First-principles data

When the W-Ta-Co-Al compound WTaCo8Al2 in No. 156 is calculated with PBEsol+DMFT, the calculated band gap Eg is 0.00 eV.
When ReSSe in Pm (on the lattice of WSSe) is calculated with rev-vdW-DF2, the calculated band gap Eg is 0.00 eV. When unstrained ReSSe (alloy, P-1) is measured, the optical gap is 1.39 eV (exciton peak in optical absorption).
We ran DFT (PBEsol) on Zr3NbTi2Ge4 in Amm2 (+1.6% biaxial strain in the (100) plane, other dimensions held) and found that its calculated band gap Eg is 0.00 eV.
When potassium bismuth tin oxide (KBiSn2O6) in No. 146 is calculated with hybrid DFT (HSE06), the calculated band gap Eg is 3.17 eV.